DFT results

| Compound | Symmetry | Case | Theory | Remark | Result | measured |
|---|---|---|---|---|---|---|
| Ca2Ru3CoGe4 | P-4m2 | Fe replacing Ru (site 1 of 3), 1/9 substitution | DFT (PBEsol) | doubtful: it relaxed to a cell whose proportions differ from the given one's by over 8% | density of states within about 0.4 eV of the Fermi level 0.626 states/eV per atom | - |
| SrRuSi3 | I4mm | - | HSE06 hybrid DFT | - | density of states within about 0.4 eV of the Fermi level 0.400 states/eV per atom | - |
| BaAsF | Cmcm | (0 0 1) facet, 8.7 Å thick | DFT-LDA | doubtful: it includes the strain energy of another functional's geometry | surface energy 0.54 J/m2 | - |
| Sr8RhAu2 | C2/m | Ag replacing Au, 1/6 substitution | optB88-vdW | doubtful: it includes the strain energy of another functional's geometry | substitution energy 1.21 eV | - |
| CoSn2 | I4/mcm | Fe replacing Co, 1/8 substitution | HSE06 hybrid DFT | - | substitution energy 1.22 eV | - |
| MgTe2 | Pnnm | - | PET-OMAD-S (machine-learned potential) | - | volume 29.5 Å³/atom | MgTe2 (Pa-3): volume 28.89 Å³/atom (diffraction) |
| Ce2Si7 | Cmmm | In replacing Si (4-fold site), 1/28 substitution | HSE06 hybrid DFT | doubtful: it includes the strain energy of another functional's geometry | substitution energy 1.07 eV | - |
| RbCaSb | - | slab model of the (100) surface, thickness ≈ 11 Å, Mg substituted for the outermost Ca | DFT (PBEsol) | - | ionization energy 3.75 eV | - |
| CaTiGe2O7 | C2 | P replacing O (site 2 of 4), 1/21 substitution | DFT-LDA | - | net spin moment of the cell 1 μB; largest spin moment on one atom 0.713 μB | - |
| LuScS2Br2 | - | Te replacing Br (next to 2 Lu) in a sheet, 1/12 substitution | r2SCAN meta-GGA | doubtful | ionization energy 6.51 eV | - |
| FeCoPtNi | R3m | (11-20) facet, 5.2 Å thick | HSE06 hybrid DFT | - | calculated band gap 0.00 eV | - |
| Ca8Pd3Au3Zn2 | Fmm2 | - | OFR2 | doubtful: it includes the strain energy of another functional's geometry | formation energy -0.61 eV/atom | - |